Computed values

ZnSb2O6 in No. 136 by revTPSS -> lattice constant a 4.709 Å, lattice constant c 9.359 Å; vs observed: a = 4.67, c = 9.26 Å (trirutile)
hcp Dy by PBE0 -> lattice constant a 3.620 Å, lattice constant c 5.834 Å; vs observed: a = 3.591, c = 5.65 Å (hcp (α), 297 K)
tetradymite-type Sb2Te2Se by revTPSS -> lattice constant a 4.188 Å, lattice constant c 30.455 Å; vs observed: a = 4.178, c = 29.896 Å (rhombohedral tetradymite, 300 K, hexagonal setting, powder XRD)
DyNiSb in F-43m by revTPSS -> lattice constant a 6.260 Å; vs observed: a = 6.308 Å (diffraction)
ZrCl3 in P63/mcm by r2SCAN+D4 -> lattice constant a 6.446 Å, lattice constant c 6.029 Å; vs observed: a = 6.36 Å (β-TiCl3 type, X-ray diffraction)
NaSb in No. 14 by revTPSS -> lattice constant a 6.784 Å, lattice constant b 6.361 Å, lattice constant c 12.466 Å, cell angle β 117.38 degrees; vs observed: a = 6.8, b = 6.34, c = 12.48 Å (experimental cell quoted from Crystal Structures 1, on the paper's own axes)
marcasite-type RuSb2 by revTPSS -> lattice constant a 5.968 Å, lattice constant b 6.679 Å, lattice constant c 3.160 Å; vs observed: a = 5.951, b = 6.674, c = 3.179 Å (X-ray diffraction, on the paper's own axes)
coulsonite (FeV2O4) by PBE0 -> lattice constant a 8.455 Å; vs observed: a = 8.445 Å (powder XRD)